Simulation summary

Cd2HgS3 [Imm2] (-2.25% biaxial strain in the (001) plane) was studied in MACE-MPA-0+D3(BJ) (machine-learned potential), where its lowest zone-center optical phonon frequency (negative if imaginary) equals 26.73 cm⁻¹. Within HSE06+D3(BJ)-ATM, barium scandium tantalum oxide (Ba2ScTaO6) [P4/mmm, #123] (-3.6% biaxial strain in the (001) plane, other dimensions held) is found to have a computed band gap of 2.4 eV. Experiment gives unstrained Ba2ScTaO6 (Fm-3m) a band gap of 4.66 eV (powder, diffuse reflectance). lead calcium oxide (PbCa3O4) [C2/m, #12] was studied in PBEsol, where its volume per atom equals 15 Å3/atom. Within PBE, TiCoIrAl [Pmmm] (-1% biaxial strain in the (010) plane) is found to have a density of electronic states g(E) within roughly 0.2 eV on either side of the Fermi level of 0.602 states/eV per atom, a Fermi-surface average of vF of 3.396 10⁵ m/s and an average in-plane stress (σxx + σyy)/2 (tensile > 0) of -3.523 GPa. An isolated sheet of Bi3InSSeTe4 was studied in PBE0@PBE, where its computed band gap equals 1.8 eV. Within PBEsol, hexagonal close-packed Os is found to have a volume per atom of 14 Å3/atom. In the lab, Os (P63/mmc) shows a volume of 13.98 Å³/atom (diffraction). Within PBEsol, zirconium tin carbide (ZrSn3C4) [P-43m, #215] (+1.5% uniaxial strain along [001]) (remark: without LO-TO splitting) is found to have a maximum zone-center phonon frequency (no LO-TO splitting) of 689 cm⁻¹. CdMn3Te4 [R3m] was studied in SevenNet-0 (machine-learned potential), where its volume per atom equals 33 Å3/atom. Within LAK, HfNb2TiO8 [Cmm2] (+4.5% biaxial strain in the (010) plane) is found to have a spin polarisation near the Fermi level of 85.51 % and a largest local magnetic moment (spin contribution) of 0.814 μB. Within LDA, an isolated sheet of Nb2Se3Te (+3% biaxial strain in its plane) (remark: doubtful) is found to have a workfunction of 5.7 eV. the Sr-Au compound SrAu5 [P6/mmm, #191] (-0.75% uniaxial strain along [0001]) was studied in WC, where its density of electronic states g(E) within roughly 0.2 eV on either side of the Fermi level equals 0.367 states/eV per atom. Within PBEsol, an isolated sheet of BiInSb4Se6Te3 (+1.2% biaxial strain in its plane) is found to have an electron effective mass of 0.27 m_0. Within r2SCAN, Ge2HfSi2Ti [F222, #22] is found to have a density of electronic states g(E) within roughly 0.2 eV on either side of the Fermi level of 0.329 states/eV per atom. sodium lithium bromide (NaLiBr2) [P4/mmm, #123] was studied in PBEsol, where its formation energy equals -1.6 eV atom⁻¹. the Ni-Fe compound Ni3Fe [R-3m, #166] was studied in PBEsol, where its density of electronic states g(E) within roughly 0.2 eV on either side of the Fermi level equals 1.207 states/eV per atom, its Fermi-surface average of vF equals 2.713 10⁵ m/s, its spin polarisation near the Fermi level equals -65.10 % and its largest local magnetic moment (spin contribution) equals 2.434 μB. Experiment gives Fe0.25Ni0.75 (Pm-3m) an ordered moment of 3.1 μB (single crystal, for Fe, 300 K, atomically ordered, neutron scattering). Within r2SCAN, RbC8 [Fddd] (-1.5% uniaxial strain along [010]) is found to have a total energy per atom referenced to zero strain of 5.690 meV/atom and a stress along the uniaxial loading direction (positive for tension) of -9.251 GPa. Within GFN1-xTB (tight binding), tungsten molybdenum selenide (WMoSe4) [P-6m2, #187] (+1% biaxial strain in the (0001) plane) is found to have a mh* (harmonic average over directions) of 0.631 m_0, a total energy per atom referenced to zero strain of 2.098 meV/atom and an average in-plane stress (σxx + σyy)/2 (tensile > 0) of 1.735 GPa. the Mg-Ni-Zn compound MgNiZn [Imma, #74] (at 6 GPa) was studied in PBEsol, where its volume per atom equals 13 Å3/atom. Within PBE, Pb2SnTiO6 [R3m] (-1% biaxial strain in the (0001) plane) is found to have a perpendicular strain ε⊥ along the (0001) normal of 0.637 %. Within PET-OMat-S (machine-learned potential), tantalum niobium nitride (Ta2NbN3) [Pmc21, #26] (+1% biaxial strain in the (100) plane) is found to have a total energy per atom referenced to zero strain of 4.412 meV/atom and an average in-plane stress (σxx + σyy)/2 (tensile > 0) of 6.034 GPa. Within PBEsol, GeO6Si2 [C2, #5] (-0.5% biaxial strain in the (001) plane) is found to have an electron effective mass of 0.52 m_0. Within PBEsol, CO4Sn [Cc, #9] is found to have a unit-cell parameter a of 7.964 Å, a lattice parameter b of 4.904 Å, a length of lattice vector c of 7.717 Å, a calculated density of 4.521 g/cm3, an average nearest-neighbor distance of 1.485 Å and a lattice parameter β (conventional cell) of 108.3 deg. the Mn-Pt-Ni compound MnPtNi2 [Pmm2, #25] was studied in PBE, where its computed band gap equals 0.0 eV. Within PET-OMat-S (machine-learned potential), tantalum vanadium oxide (TaVO4) [P21/c, #14] is found to have a volume per atom of 12 Å3/atom. GaO4Sb [P3121, #152] was studied in SevenNet-0 (machine-learned potential), where its incompressibility equals 25 GPa. CrGe2Si2W [Amm2, #38] (-1% biaxial strain in the (100) plane) was studied in r2SCAN, where its volume per atom equals 13 Å3/atom. Within PET-MAD-S 1.6 (machine-learned potential), Al3AsGaSb3 [Cm, #8] is found to have an incompressibility of 54 GPa. Within r2SCAN, an isolated sheet of cadmium fluoride (CdF2) (+3% biaxial strain in its plane) is found to have an electron effective mass of 0.54 m_0. Within PBEsol, wurtzite GaN (+1.6% biaxial strain in the (11-20) plane) is found to have a volume per atom of 12 Å3/atom. Experimentally, unstrained GaN (P63mc) has a volume of 11.52 Å³/atom (diffraction). Within MACE-MPA-0+D3(BJ) (machine-learned potential), wurtzite CdS (+1% uniaxial strain along [11-20]) is found to have a total energy per atom referenced to zero strain of 0.211 meV/atom and a stress along the uniaxial loading direction (positive for tension) of 0.274 GPa. Within PBE+D3(BJ), 2H-PbI2 [P-3m1] (-3.6% biaxial strain in the (0001) plane, other dimensions held) is found to have a computed lowest direct band-gap energy E_dir of 2.113 eV. Experiment gives unstrained PbI2 (hexagonal, P-3m1) a band gap of 2.3 eV (300 K, direct). praseodymium nickel oxide (PrNiO3) [Pnma, #62] was studied in PBE+U, where its volume per atom equals 12 Å3/atom. In experiments on it, the volume is 11.09 Å³/atom (diffraction).